Computed values

Task: estimate the DFT (LDA) result for Pb2TiSnO6 (space group I4mm) ((001)-plane biaxial strain: +1.6%, cell clamped out of plane) (remark: doubtful).
Answer: hole eff. mass (directional harmonic avg.) 1.596 m_0

Task: estimate the DFT (LDA) result for WPtSe4 (space group Pmn21) (in the WSnSe4 lattice).
Answer: D(E) averaged from about 0.4 eV below to about 0.4 eV above EF 0.543 states/eV per atom

Q: What does DFT-PBE give for Mn2PdZn (space group P4/mmm) (+2.4% equibiaxial strain in (001)) (remark: not the ground state)?
A: The theoretical band gap Eg is 0.0 eV.

Q: What does revPBE+D3(BJ) give for Li9Ge4 (space group P63/mmc) (+2.4% uniaxial strain along [0001])?
A: The D(E) averaged from about 0.4 eV below to about 0.4 eV above EF is 0.210 states/eV per atom.

Q: What does DFT-PBEsol give for Sc2Al3B3N8 (space group Pm)?
A: The electron effective mass m* is 1.16 m_0.

Task: estimate the PET-OMat-S (machine-learned potential) result for Fe3B (space group Cmcm) (remark: without LO-TO splitting).
Answer: highest Γ-point phonon frequency 586 cm^-1

Task: estimate the DFT-PBEsol result for HfSn2SiO8 (space group Cmm2).
Answer: hole eff. mass (directional harmonic avg.) 1.659 m_0, Hill shear modulus 110.9 GPa, E_Hill 285.1 GPa, ν_VRH 0.285 and vL (polycrystal) 7.189 km/s

Q: What does DFT-PBE give for AsRuO3 (space group R3m) (-1.6% equibiaxial strain in (0001))?
A: The D(E) averaged from about 0.2 eV below to about 0.2 eV above EF is 0.628 states/eV per atom.

Q: What does DFT-PBE give for a free-standing 2D crystal of AgBr?
A: The ΔHf is -0.4 eV per atom.

Q: What does DFT-PBEsol give for KTaO3 (space group Pm-3m) (-3.6% equibiaxial strain in (001)) (remark: doubtful)?
A: The hole eff. mass (directional harmonic avg.) is 1.395 m_0.

Q: What does GFN1-xTB (tight binding) give for ordered MoSe1.75Te0.25 (space group Cm)?
A: The theoretical band gap Eg is 1.1 eV.

Q: What does rev-vdW-DF2 give for CrPtSe4 (space group P-3m1)?
A: The unit-cell parameter a is 3.679 angstrom, the unit-cell parameter c is 10.49 angstrom, the mass density is 7.601 g/cm³ and the average nearest-neighbor distance is 2.516 angstrom.

Q: What does DFT-PBEsol give for VTaTiC3 (space group P3m1)?
A: The ΔHf is -0.7 eV per atom.

Task: estimate the DFT-HSE06 result for Al3BSb2As2 (space group Pmm2).
Answer: theoretical smallest valence-to-conduction band gap at the same k-point 0.594 eV

Q: What does PET-OMAD-S (machine-learned potential) give for PdPtSbSn (space group P3m1)?
A: The lowest Γ-point phonon frequency excluding acoustic modes (imaginary reported as negative) is 81.83 cm^-1.

Q: What does RPBE give for Li2AlGa2As (space group P3m1) (+1.5% equibiaxial strain in (10-10))?
A: The D(E) averaged from about 0.2 eV below to about 0.2 eV above EF is 0.195 states/eV per atom.

Q: What does DFT-PBEsol give for FeCo2Si6 (space group P-3m1)?
A: The D(E) averaged from about 0.2 eV below to about 0.2 eV above EF is 0.504 states/eV per atom.

Q: What does rev-vdW-DF2 give for ordered MoS0.5Te1.5 (space group P3m1)?
A: The mean atomic volume is 23 Å³/atom.

Q: What does PET-OMat-S (machine-learned potential) give for cubic CsPbBr3?
A: The Hill shear modulus is 7.95 GPa, the E_Hill is 20.84 GPa, the elastic stiffness constant C11 is 42.35 GPa, the elastic stiffness constant C12 is 6.41 GPa, the elastic stiffness constant C44 is 4.27 GPa and the ν_VRH is 0.311.
In experiments on it, the C44 is 2.45 GPa (at 420 K, by inelastic neutron scattering, on a single crystal). In experiments on CsPbBr3 (Pnma), the Young's modulus is 15.8 GPa.

Task: estimate the DFT-r2SCAN result for ordered MgHf0.5Zr0.5O3 (space group P4/mmm).
Answer: mean atomic volume 13 Å³/atom

Q: What does DFT-PBEsol give for LaMnO3 (space group Pm-3m)?
A: The magnetic moment is 0.7 μ_B/atom.

Q: What does DFT-r2SCAN give for Au2In6Sn (space group P-3m1) (P3m1-type order, 17% pairs of dissimilar atoms) (remark: doubtful)?
A: The D(E) averaged from about 0.4 eV below to about 0.4 eV above EF is 0.309 states/eV per atom.

Task: estimate the rVV10 result for PdNiSi (space group P-62m) (+2% biaxial strain in the (11-20) plane).
Answer: D(E) averaged from about 0.2 eV below to about 0.2 eV above EF 0.257 states/eV per atom

Q: What does DFT-r2SCAN give for YAgSTe (space group Pmm2) (-1% equibiaxial strain in (001))?
A: The mean atomic volume is 26 Å³/atom.